Calculated properties

Within PET-OMat-S+D3(BJ) (machine-learned potential), GaSb3Se2Te4 [Pm, monoclinic] is found to have a ΔHf of -0.2 eV/atom.
Within PET-OMAD-S (machine-learned potential), YAlN2 [C2/m] is found to have a lowest optical-branch frequency at the BZ center (negative for an imaginary mode) of 151.7 cm-1.
Sr2Ti2Sb2OF2 [I4/mmm, tetragonal] was studied in PET-OMat-S (machine-learned potential), where its cell volume per atom equals 20 Å³/atom.
Within DFT-PBE, Eu2STe [P4/mmm] is found to have a length of lattice vector a of 4.397 Å, a cell parameter along the c axis of 6.231 Å, a D_calc of 6.390 g/cm3, a mean NN distance of 3.109 Å, a d_min(Te–first shell) of 3.109 Å and a d_max from Te to its first coordination shell of 3.116 Å.
Within DFT-PBEsol, Au2CuInSn4 [Pmn2_1, orthorhombic] (under 1 GPa pressure) is found to have a theoretical VBM–CBM gap of 0.0 eV.
ZnMnTe2 [Pmmm, orthorhombic] (under biaxial strain of +2.25% in the (010) plane, other dimensions fixed) was studied in DFT (LDA), where its net magnetization equals 0.0 Bohr magnetons per atom.
SrSnTi2O6 [P4/mmm] (at 2 GPa) was studied in DFT-PBEsol, where its cell volume per atom equals 12 Å³/atom.
TiCoNi2Al2 [Amm2, orthorhombic] (-0.8% strain applied along the [010] axis) was studied in DFT-r2SCAN, where its D(E) averaged from about 0.2 eV below to about 0.2 eV above EF equals 0.576 states/eV per atom, its E_strained − E_unstrained equals 0.524 meV atom⁻¹ and its uniaxial tensile stress (negative in compression) equals -1.737 GPa.
Ga3P2As [I-4m2, tetragonal] was studied in PET-OMat-S (machine-learned potential), where its ΔHf equals -0.4 eV/atom.
Within MACE-MPA-0+D3(BJ) (machine-learned potential), Sc2Y2AlN5 [C2/m] is found to have a cell volume per atom of 12 Å³/atom.
Sr2TiNbO6 [I4/m] (+1% biaxial strain in the (001) plane) was studied in DFT-PBE, where its length of lattice vector a equals 5.703 Å, its cell parameter along the c axis equals 7.976 Å, its D_calc equals 5.274 g/cm3, its mean NN distance equals 2.150 Å, its d_min(Nb–first shell) equals 2.005 Å and its d_max from Nb to its first coordination shell equals 2.027 Å.
Within DFT-r2SCAN, W2MoGe3Si3 [I4mm] (+1% biaxial strain in the (001) plane) (remark: doubtful: the average over energy may be far from the value at the Fermi level itself, and can even change the other way) is found to have a D(E) averaged from about 0.2 eV below to about 0.2 eV above EF of 0.115 states/eV per atom.
Ba3SiO [Pm-3m, cubic] was studied in DFT-PBE, where its cell volume per atom equals 31 Å³/atom.
Within DFT-PBE, AuInSSe [R3m] (at 2 GPa) is found to have a length of lattice vector a of 3.917 Å, a cell parameter along the c axis of 18.86 Å, a D_calc of 8.406 g/cm3, a mean NN distance of 2.725 Å, a d_min(In–first shell) of 2.724 Å and a d_max from In to its first coordination shell of 2.831 Å.
PdAu [R-3m, rhombohedral] (biaxially strained by -1.5% in the (10-10) plane) was studied in WC, where its D(E) averaged from about 0.2 eV below to about 0.2 eV above EF equals 0.658 states/eV per atom and its average Fermi velocity equals 5.027 10⁵ m/s.
Within SevenNet-0 (machine-learned potential), Ni2MnIn [P42/mmc] is found to have a shear modulus (VRH average) of 26.30 GPa, a VRH-averaged elastic modulus E of 73.92 GPa, a frequency of the highest optical mode at Γ in the computed cell of 236.3 cm-1, a relative energy E_rel (reference: Fm-3m ordering) of 60.50 meV atom⁻¹, a ν_VRH of 0.405 and a vL (polycrystal) of 4.412 km/s.
ordered SrHf0.5Ti0.5O3 [Amm2, orthorhombic] (under biaxial strain of +3% in the (001) plane, other dimensions fixed) was studied in DFT-r2SCAN (remark: doubtful), where its electron effective mass equals 1.78 m0.
Within DFT-PBE, ordered Ge0.75Sn0.25 [P2/m, monoclinic] is found to have a lowest optical-branch frequency at the BZ center (negative for an imaginary mode) of 37.08 cm-1.
Experiment gives Se (P3121) a bulk modulus of 7.9 GPa (298 K, isothermal, crystalline). elemental selenium [P3_121, trigonal] was studied in PBEsol+D4, where its bulk modulus K equals 39 GPa.
A sheet of WMoS4 was studied in DFT (LDA), where its ionization potential (IP) equals 6.1 eV.
Experimentally, unstrained GaAs (zincblende, F-43m) has a band gap of 1.4 eV. Within HSE06@PBE, WZ gallium monoarsenide (under biaxial strain of +2% in the (10-10) plane, other dimensions fixed) is found to have a theoretical smallest direct gap of 0.805 eV.
AuAg4 [Ccce, orthorhombic] was studied in DFT-PBEsol, where its D(E) averaged from about 0.2 eV below to about 0.2 eV above EF equals 0.246 states/eV per atom.
An isolated sheet of ordered Zr0.5Ti0.5SnS4 (biaxial strain ε∥ = +1.5%) was studied in DFT-PBE, where its electron effective mass equals 1.05 m0.
Within HSE06@PBE, K3Cl2Br [P-6m2, hexagonal] (constrained to the Rb3Cl2Br lattice) is found to have a theoretical VBM–CBM gap of 5.1 eV.
Within LAK, ordered Cd0.5Zn0.5S0.5Se0.5 [P3m1, trigonal] is found to have a ΔHf of -0.9 eV/atom.
cubic vanadium(IV) carbide (biaxially strained by -2% in the (001) plane) was studied in PET-OMat-S (machine-learned potential) (remark: without LO-TO splitting), where its ω_max(Γ) equals 640 cm-1.
Within DFT-PBEsol, Mn2GeMoO7 [Cm, monoclinic] (biaxially strained by -3% in the (001) plane) is found to have a net magnetization of 0.9 Bohr magnetons per atom.
InAl2 [P-3m1] was studied in DFT-PBEsol, where its cell volume per atom equals 20 Å³/atom.
Within DFT-PBEsol, SbGaPAs [P3m1, trigonal] is found to have a cell volume per atom of 27 Å³/atom.
Within DFT-r2SCAN, SbFeO3 [R3m] (+1.5% uniaxial strain along [0001]) is found to have an avg. transverse strain εT of -0.173 %.
cubic PrO2 (under 4 GPa pressure) was studied in HSEsol, where its net magnetization equals 0.3 Bohr magnetons per atom.
Experiment gives SiC (F-43m) a band gap of 2.3 eV. Within DFT-PBE, 3C-carborundum [F-43m, cubic] is found to have a theoretical VBM–CBM gap of 1.4 eV.